Calculated properties

- Sc3NiCu2 intermetallic (Cmmm), biaxially strained by -1.5% in the (001) plane: r²SCAN+rVV10 V/N 16.1 Å³/atom
- Si2Sb2Te5Se (P1): optPBE-vdW V/N 33.1 Å³/atom
- rock-salt TiC (Fm-3m), +1.5% uniaxial strain along [001]: GFN1-xTB (tight binding) V/N 9.9 Å³/atom; vs measured: unstrained TiC (Fm-3m): volume = 10.13 Å³/atom (diffraction)
- B2 PdLu: PET-OMAD-S (machine-learned potential) V/N 19.6 Å³/atom; vs measured: volume = 19.91 Å³/atom (diffraction)